Calculated properties

Q: What does GGA-PBE give for ScInCd₂Al₂O₈ (space group Pm, No. 6)?
A: The length of lattice vector a is 5.798 angstrom, the unit cell dimension b is 3.335 angstrom, the cell parameter along the c axis is 9.197 angstrom, the crystallographic density Dx is 5.418 g/cc, the mean nearest-neighbour (NN) spacing is 2.002 angstrom and the β angle of the conventional unit cell is 102.4 degrees.

Q: What does RPBE+D3 give for CdTe (cadmium telluride) (space group P6₃/mmc, No. 194)?
A: The theoretical electronic band gap is 0.0 eV.
As measured, CdTe (zinc blende, F-43m) has a band gap of 1.5 eV.

Task: estimate the RPBE result for a sheet of ScGe2SbS5 (remark: doubtful).
Answer: ionization potential 6.3 eV

Q: What does DFT-LDA give for Na₂LiScCl₆ (space group Fm-3m, No. 225)?
A: The average volume per atom is 22 Å³/atom.

Task: estimate the GGA-PBE result for LiBeBi (space group P4/nmm, No. 129).
Answer: CBM effective mass 0.33 m_e

Task: estimate the MACE-MPA-0 (machine-learned potential) result for α-iron(II) sulfate (space group Cmcm, No. 63) (under uniaxial strain of -2.4% in the [100] direction).
Answer: average volume per atom 12 Å³/atom
As measured, unstrained FeSO4 (Pnma) has a volume of 11.81 Å³/atom (293 K, diffraction).

Task: estimate the GGA-PBEsol result for BaAlGaO3F2 (space group P-62c).
Answer: length of lattice vector a 5.407 angstrom, cell parameter along the c axis 8.206 angstrom, crystallographic density Dx 5.115 g/cc and mean nearest-neighbour (NN) spacing 1.941 angstrom

Task: estimate the PBEsol+SOC result for WMoPtSi₃ (space group Amm2, No. 38).
Answer: density of states N(E) averaged over approximately EF ± 0.2 eV 0.702 states/eV per atom

Task: estimate the PBEsol0 result for Ga₃P₂Sb (space group I-4m2, No. 119).
Answer: theoretical minimum direct energy gap 1.843 eV
In the lab, Ga3P2Sb (alloy, F-43m) shows a band gap of 1.7 eV (film, spectroscopic ellipsometry).

Task: estimate the GGA-PBE result for a nanosheet of PbO (lead(II) oxide) (biaxially strained in plane by +1%).
Answer: mean nearest-neighbour (NN) spacing 2.361 angstrom, distance between the outermost atomic planes 2.364 angstrom, distance from oxygen to the closest atom in its first coordination shell 2.361 angstrom and d_max from O to its first coordination shell 2.361 angstrom

Task: estimate the PBE+D3(BJ) result for MoWS2Se2 (space group P-6m2).
Answer: enthalpy of formation -0.8 eV/atom

Task: estimate the r²SCAN result for NiAl₂ (space group I4/mmm, No. 139) (+6.75% shear, axes [001] and [100]).
Answer: density of states N(E) averaged over approximately EF ± 0.2 eV 0.289 states/eV per atom, mean Fermi speed 7.283 10⁵ m/s, total energy per atom referenced to zero strain 23.82 meV/atom and shear stress 8.550 GPa

Task: estimate the GGA-PBE result for Zr₃NbC₄ (space group R-3m, No. 166) (ε = +2.4% along [1-100], all other strain components zero).
Answer: density of states N(E) averaged over approximately EF ± 0.2 eV 0.275 states/eV per atom, total energy per atom referenced to zero strain 9.876 meV/atom and stress along the uniaxial loading direction (positive for tension) 10.48 GPa

Q: What does GGA-PBEsol give for AuVCGe (space group R3m, No. 160)?
A: The density of states N(E) averaged over approximately EF ± 0.2 eV is 0.756 states/eV per atom and the mean Fermi speed is 2.804 10⁵ m/s.

Task: estimate the GGA-PBE result for GaAl₂N₃ (space group P-3m1, No. 164) (ε_biax = +1.2% in the (0001) plane).
Answer: lattice strain Δd/d0 of the (0001) planes -0.275 %

Q: What does MACE-MPA-0 (machine-learned potential) give for κ-AlCo3C (space group Pm-3m) (on the lattice of MgCo3C)?
A: The arithmetic mean of the Voigt and Reuss shear moduli is 85.28 GPa, the VRH-averaged elastic modulus E is 221.6 GPa, the stiffness matrix element C11 is 349.6 GPa, the stiffness matrix element C12 is 101.4 GPa, the stiffness matrix element C44 is 66.06 GPa and the polycrystalline Poisson's ratio ν (Hill average) is 0.299.

Task: estimate the GGA-PBE result for HfNb2SnO8 (space group P-4m2).
Answer: density of states N(E) averaged over approximately EF ± 0.4 eV 0.199 states/eV per atom

Task: estimate the PBE+U result for Ca₂CoTaO₆ (space group P2₁/m, No. 11).
Answer: length of lattice vector a 5.479 angstrom, unit cell dimension b 7.667 angstrom, cell parameter along the c axis 5.659 angstrom and β angle of the conventional unit cell 90.30 degrees

Task: estimate the PBE+D3(BJ) result for HgGeO₃ (space group R32, No. 155) (ε_biax = -1% in the (0001) plane).
Answer: theoretical electronic band gap 0.0 eV

Q: What does SevenNet-l3i5 (machine-learned potential) give for FeInGaO₄ (space group R3m, No. 160) (remark: not the ground state)?
A: The B0 is 133 GPa.

Task: estimate the r²SCAN result for NbSnS₂ (space group P6₃/mmc, No. 194) (remark: doubtful).
Answer: density of states N(E) averaged over approximately EF ± 0.2 eV 0.340 states/eV per atom

Task: estimate the GGA-PBEsol result for NaCuMgTe2 (space group P-4m2).
Answer: min. optical phonon freq. at Γ (imag. as negative) 42.79 cm-1

Task: estimate the DFT-LDA result for MnTe (manganese telluride) (space group P6₃/mmc, No. 194) (ε_biax = -1.2% in the (0001) plane).
Answer: lattice strain Δd/d0 of the (0001) planes 0.842 %

Q: What does r²SCAN give for Pd₂Si (palladium silicide) (space group Pnnm, No. 58)?
A: The enthalpy of formation is -0.4 eV/atom.
As measured, Pd2Si (P-62m) has a formation enthalpy of -240.2 kJ/mol, or -0.8297 eV/atom.

Task: estimate the PBEsol0 result for WS₂ (tungsten disulfide) (space group P6₃/mmc, No. 194).
Answer: theoretical electronic band gap 2.1 eV
In experiments on it, the band gap is 1.49 eV (scanning tunnelling spectroscopy).

Task: estimate the GGA-PBEsol result for K₂OsCl₄Br₂ (space group Imm2, No. 44).
Answer: total magnetic moment per atom 0.2 μ_B/atom

Task: estimate the GGA-PBE result for TiSi₂O₆ (space group C2, No. 5) (ε_biax = +0.75% in the (001) plane) (remark: without LO-TO splitting).
Answer: highest phonon wavenumber at q = 0 (without LO–TO splitting) 1089 cm-1

Q: What does DFT-LDA give for ordered Sn₀.₂₅Si₀.₇₅C (space group P3m1, No. 156) (ε_biax = +0.75% in the (0001) plane)?
A: The average volume per atom is 12 Å³/atom.

Task: estimate the PET-MAD-S 1.6 (machine-learned potential) result for Ge₂ZrNbO₆ (space group Pmm2, No. 25) (under 3 GPa pressure).
Answer: average volume per atom 13 Å³/atom

Task: estimate the DFT-LDA result for trigonal Ge₂Bi₂Te₅ (ε_biax = -0.5% in the (0001) plane).
Answer: average volume per atom 29 Å³/atom

Q: What does DFT-LDA give for ScSbSTe2 (space group R3m)?
A: The enthalpy of formation is -0.9 eV/atom.

Task: estimate the GGA-PBE result for Pd₂HgAg (space group C2/m, No. 12) ((010) plane strained biaxially by +2%, remaining dimensions unchanged).
Answer: mean nearest-neighbour (NN) spacing 2.893 angstrom, distance from silver to the closest atom in its first coordination shell 2.901 angstrom and d_max from Ag to its first coordination shell 2.986 angstrom